{"compound": "hexagonal ordered Mg0.5Zn0.5Se", "space_group": "P63mc", "system": "+3.6% biaxial strain in the (0001) plane", "method": "PET-OMat-S+D3(BJ) (machine-learned potential)", "remark": "without LO-TO splitting", "highest optical phonon frequency at Γ [cm-1]": 311}
{"compound": "monoclinic ordered Cd0.25Zn0.75O", "space_group": "Cm", "system": "+1% biaxial strain in the (100) plane", "method": "GGA-PBEsol", "remark": "doubtful: the gap is so narrow that the bands may be inverted", "m_h* (harmonic average over directions) [mₑ]": 0.211}
{"compound": "orthorhombic HfZr2NbN4", "space_group": "Cmmm", "method": "r2SCAN meta-GGA", "remark": "doubtful: it includes the strain energy of another functional's geometry", "enthalpy of formation [eV atom⁻¹]": -1.79}
{"compound": "LiIr2Tl", "space_group": "P63/mmc", "method": "SevenNet-l3i5 (machine-learned potential)", "enthalpy of formation [eV atom⁻¹]": 0.19}
{"compound": "tetragonal ordered Sc0.5Al0.5N", "space_group": "P4/mmm", "method": "GW (G₀W₀@PBE)", "theoretical VBM–CBM gap [eV]": 1.81}
{"compound": "Sn5Ge11", "space_group": "Pm", "system": "-0.8% biaxial strain in the (001) plane", "method": "r2SCAN meta-GGA", "V/N [Å³ per atom]": 26.2}
{"compound": "orthorhombic ordered LiTa0.5Nb0.5O3", "space_group": "Amm2", "method": "SevenNet-0 (machine-learned potential)", "enthalpy of formation [eV atom⁻¹]": -2.50}
{"compound": "orthorhombic ordered NiP0.5As0.5", "space_group": "Amm2", "system": "+4.5% uniaxial strain along [010], other dimensions held", "method": "GGA-PBEsol", "theoretical VBM–CBM gap [eV]": 0.00}
{"compound": "tetragonal ordered BaZr0.5Ti0.5O3", "space_group": "P4mm", "system": "started as P4mm", "method": "GGA-PBE", "V/N [Å³ per atom]": 14.3}
{"compound": "rhombohedral Mn2PCl", "space_group": "R-3m", "method": "GGA-PBEsol", "remark": "not the ground state", "net magnetization [μB/atom]": 1.43}
{"compound": "rhombohedral Li2TaSbO6", "space_group": "R3", "method": "PBE0@PBE", "theoretical minimum direct energy gap [eV]": 5.600}
{"compound": "rhombohedral TiO2", "space_group": "R-3m", "method": "HSE06 hybrid DFT", "theoretical VBM–CBM gap [eV]": 4.90, "experimental value": "TiO2 (TiO2(B)): band gap 3.0 eV (n-type)"}
{"compound": "hexagonal InAlO3", "space_group": "P63/mmc", "system": "+1% uniaxial strain along [0001]", "method": "GGA-PBEsol", "softest optical mode frequency at q = 0 (negative if unstable) [cm-1]": 89.94, "mean electronic dielectric constant ε_∞": 3.965, "direction-averaged n(0)": 1.991, "birefringence n_∥ − n_⊥ relative to the optic axis": -0.048}
{"compound": "tetragonal BaTiO3", "space_group": "P4mm", "method": "rigid-ion Morse (force field)", "remark": "doubtful", "V/N [Å³ per atom]": 12.8, "experimental value": "volume 12.81 Å³/atom (298 K, diffraction)"}
{"compound": "hexagonal Y2O3", "space_group": "P-3m1", "system": "at 2.5 GPa", "method": "GLLB-SC", "m_h* (harmonic average over directions) [mₑ]": 1.271}
{"compound": "TiMoS3Te", "space_group": "P3m1", "method": "DFT-LDA", "enthalpy of formation [eV atom⁻¹]": -0.99}
{"compound": "Li4MnTeO6", "space_group": "C2", "method": "r2SCAN meta-GGA", "net magnetization [μB/atom]": 0.00}
{"compound": "Au3Ag3Sn2", "space_group": "Pm", "method": "GGA-PBE", "V/N [Å³ per atom]": 19.5}
{"compound": "SiC", "space_group": "P3m1", "method": "revPBE", "V/N [Å³ per atom]": 10.7, "experimental value": "SiC (R3m): volume 10.35 Å³/atom (diffraction)"}
{"compound": "Mg2AsI", "space_group": "R3m", "method": "HSE03", "theoretical VBM–CBM gap [eV]": 1.29}
{"compound": "fluorite-type SnO2", "space_group": "Fm-3m", "method": "DFT-LDA", "bulk elastic modulus [GPa]": 226, "experimental value": "SnO2 (rutile, P42/mnm): bulk modulus 212.31 GPa (298 K, adiabatic, Hill average from single-crystal constants, ultrasonic pulse)"}
{"compound": "delta-HAlO2", "space_group": "Pmn21", "method": "AM05", "theoretical minimum direct energy gap [eV]": 5.672}
{"compound": "MoSi2-type Au2Al", "system": "at 8 GPa", "method": "GGA-PBEsol", "softest optical mode frequency at q = 0 (negative if unstable) [cm-1]": 105.3}
{"compound": "FeSe", "system": "sheet, +1.5% biaxial strain in its plane", "method": "GGA-PBEsol", "remark": "doubtful; without LO-TO splitting", "highest optical phonon frequency at Γ [cm-1]": 338}
{"compound": "trigonal ordered AuGaSe1.5Te0.5", "space_group": "P3m1", "method": "PBE+D3(BJ)", "remark": "doubtful", "V/N [Å³ per atom]": 26.8}
{"compound": "hexagonal CoGe", "space_group": "P63/mmc", "method": "MACE-MPA-0 (machine-learned potential)", "V/N [Å³ per atom]": 16.7}
{"compound": "PbSi2N4", "space_group": "I-42d", "method": "GGA-PBE", "theoretical minimum direct energy gap [eV]": 0.985}
{"compound": "trigonal YScInN3", "space_group": "P3m1", "system": "+1.5% shear strain between [11-20] and [1-100]", "method": "vdW-DF2", "energy relative to the unstrained structure [meV/atom]": 0.953, "τ [GPa]": 1.463}
{"compound": "rhombohedral ordered Cd0.5Zn0.5S", "space_group": "R3m", "method": "GGA-PBEsol", "Hill shear modulus [GPa]": 23.76, "isotropic Young's modulus in the Voigt–Reuss–Hill (VRH) scheme [GPa]": 63.83, "elastic stiffness coefficient c11 [GPa]": 102.5, "elastic stiffness coefficient c12 [GPa]": 48.79, "elastic stiffness coefficient c13 [GPa]": 46.94}
{"compound": "W4S3Se5", "space_group": "Cm", "system": "Cm order with 55% unlike pairs", "method": "r2SCAN+rVV10", "remark": "doubtful: it includes the strain energy of another functional's geometry", "enthalpy of formation [eV atom⁻¹]": -0.74}
{"compound": "monoclinic PtPd3Si4", "space_group": "Pm", "system": "+2.4% biaxial strain in the (010) plane", "method": "r2SCAN meta-GGA", "longest Si–X distance (X = first-shell neighbor) [Å]": 2.805, "strain component in the direction normal to (010) [%]": -3.293}
{"compound": "trigonal ZnSnSSe", "space_group": "P3m1", "method": "GGA-PBE", "remark": "doubtful: it relaxed to a cell whose proportions differ from the given one's by over 8%", "electron band mass [mₑ]": 0.18}